Simulation summary

Mn3Sn [P63/mmc] / r2SCAN+rVV10, corrected for spin-orbit coupling / heat of formation -0.06 eV per atom
CuInTe2 [I-42d] / optB86b-vdW / heat of formation -0.21 eV per atom [observed: formation enthalpy -107.1 kJ/mol]
hexagonal Zr5Ge3 [P63/mcm, hexagonal] / HSE06 / volume per atom 19.6 Å³/atom
hcp Tc [P63/mmc] / HSE06 / Debye temperature 466 K [observed: Debye temperature 411 K (A3)]
triclinic Ce6Si4S17 [P-1, triclinic] / r2SCAN / unit-cell parameter a 9.004 Å / lattice parameter b 10.058 Å / length of lattice vector c 14.372 Å / unit cell angle ∠(b, c) 82.14 ° / β 86.82 ° / unit cell angle ∠(a, b) 89.30 °
orthorhombic indium monoiodide (InI) [Cmcm, orthorhombic], cell and ions relaxed in r2SCAN+rVV10 / r2SCAN0 / calculated VBM–CBM gap 2.19 eV
AuI [P42/ncm] / r2SCANh / calculated minimum direct band gap 2.99 eV
ThSi2-type BaGe2 [I41/amd] / SCAN / volume per atom 28.1 Å³/atom [observed: volume 27.93 Å³/atom (diffraction)]
monoclinic TaNi3 / HSE06+D3 / net magnetic moment μ 0.00 μB per atom
Cs3Cu2I5 [Pnma] / r2SCAN, corrected for spin-orbit coupling / heat of formation -1.16 eV per atom
CsCl-type GdRh / r2SCAN / net magnetic moment μ 3.48 μB per atom [observed: GdRh (phase not stated): saturation moment per atom 3.3 μB (4.2 K)]
Pb7Bi4Se13 [C2/m] / LAK / volume per atom 32.5 Å³/atom [observed: volume 28.80 Å³/atom (300 K, diffraction)]